YTi2Fe9 (space group R-3m) by r²SCAN+DMFT at 600 K with a fixed double counting => change in resistivity ρ on lowering the assumed scattering rate from Γ to Γ/10 9 %, electronic thermal conductivity κ_e in the paramagnetic state at 600 K from DMFT 14.3 W/mK
RhCu4 (space group I4/m) by r²SCAN with the coupling to phonons => Sommerfeld constant from r2SCAN with any spin-orbit coupling correction included 4.61 mJ/(mol K²)
Na6Cu9(PO4)8 (space group P-1) by r²SCAN+U => bulk modulus B_0 69 GPa
chalcopyrite copper gallium ditelluride (space group I-42d) by HSE06's gap, shifted by Allen-Heine-Cardona theory (r²SCAN) and a learned potential's expansion (of a structure that only it relaxed) => renormalised energy gap at 300 K based on r2SCAN phonons 1.22 eV
CoZnGa (space group Pmmm) by r2SCAN => maximum local moment m_max 1.05 μ_B, magnetization 0.00 T, absolute spin polarisation at the Fermi level 0.00 %, energetic preference for ferromagnetism over the lowest-lying alternative ordering -36 meV per magnetic atom
CuCdGaS3 (space group C2221) by HSE06 (remark: without LO-TO splitting) => highest phonon wavenumber at q = 0 (without LO–TO splitting) 355 cm⁻¹
La2(CN2)NCl (space group Cmmm) by G₀W₀@r²SCAN (with r²SCAN's spin-orbit coupling added) => calculated minimum direct band gap (G0W0+SOC) 3.75 eV, calculated offset of the smallest direct gap above the band gap in G0W0 with SOC 0.76 eV
fluorite-type PtSn2 by r2SCAN => cell volume per atom 22.7 Å^3/atom; vs measured: volume 22.25 Å³/atom (diffraction)